{"compound": "1T-TiS2", "space_group": "P-3m1", "method": "PBE0", "theoretical largest gap near E_F [eV]": 1.260, "theoretical electronic gap between occupied and empty levels [eV]": 1.260, "experimental value": "band gap 0.3 eV (give or take 0.1, an indirect gap, at an unstated temperature, by angle-resolved photoemission, on a nearly stoichiometric sample)"}
{"compound": "HfTi2Pt4Sb4", "space_group": "I-42m", "system": "Zr_Ti, 1 in 8", "method": "HISS", "theoretical largest gap near E_F [eV]": 1.487, "theoretical electronic gap between occupied and empty levels [eV]": 1.487}